Simulation summary

With DFT (PBEsol), we obtain for ε-tricobalt nitride (remark: doubtful) a formation energy of -0.05 eV atom⁻¹. Calculations on a nanosheet of bismuth(III) telluride (Bi₂Te₃) (two layers, turned 180°, Te over Te) with r²SCAN+D3(BJ) yield an E_vac − E_VBM of 5.31 eV. Calculations on thorium nitride bromide (ThNBr) [P4/nmm, no. 129] with r²SCAN+SOC yield a CBM effective mass of 0.80 mₑ. Measurements on WSe2 (P63/mmc) find a volume of 20.15 Å³/atom (diffraction). With optB88-vdW, we obtain for 2H-WSe2 [P63/mmc] an atomic volume of 21.5 Å3/atom. With MACE-MPA-0 (machine-learned potential), we obtain for MnFeNi₂ [I4̄m2, no. 119] (remark: not the ground state) an atomic volume of 11.6 Å3/atom. With MACE-MPA-0 (machine-learned potential), we obtain for Cu3RhN [Pm-3m] an atomic volume of 11.5 Å3/atom. With DFT-LDA, we obtain for RuPtNi₂Si₂Ge₂ [P1, no. 1] (2 + 2 superlattice) (remark: doubtful: it includes the strain energy of another functional's geometry) a formation energy of -0.52 eV atom⁻¹. In the lab, TiSe2 (P-3m1) shows a density of 5.26 g/cm³ (hexagonal) and a = 3.528, c = 6.003 Å. With PBE+D3(BJ), we obtain for 1T-titanium diselenide [P3̄m1, no. 164] a mass density of 5.559 g cm⁻³, an average nearest-neighbor distance of 2.541 Å, an a-axis length of 3.481 Å, a lattice constant c of 5.857 Å and a mean Ti–neighbor distance (6 nearest neighbors) of 2.541 Å. Calculations on KLaHfSnO₆ [P4/mmm, no. 123] (2 + 2 superlattice) with DFT (PBEsol) yield a formation energy of -2.82 eV atom⁻¹. With r2SCAN meta-GGA, we obtain for Ba6PNBi2 [P-3m1] (1 + 1 superlattice) a calculated electronic band gap of 0.83 eV. Calculations on NbMoNi₆ [P2₁/m, no. 11] (2 + 2 superlattice) with PW91 yield a DOS within ~0.4 eV of E_F of 0.787 states/eV per atom. With rVV10, we obtain for a nanosheet of chromium diselenide (CrSe₂) (two layers, parallel, Se over a deeper Se) a magnetization M of 0.71 Bohr magnetons per atom.